First-principles data

- lanthanum chromium iridium phosphide (La2CrIr3P4) (space group P-4m2, tetragonal): MACE-MPA-0 (machine-learned potential) volume 17.3 Å³/atom
- Na2GaBO4 (space group I-4, tetragonal): DFT (LDA) volume 10.4 Å³/atom
- sodium chromium oxide (Na2Cr2O7) (space group C2/m, monoclinic): SevenNet-0 (machine-learned potential) volume 15.7 Å³/atom; vs experiment: Na2Cr2O7 (P-1): volume 14.51 Å³/atom (diffraction)
- SrCuSeF (space group P4/nmm, tetragonal): hybrid DFT (HSE06) volume 18.5 Å³/atom; vs experiment: volume 18.25 Å³/atom (diffraction)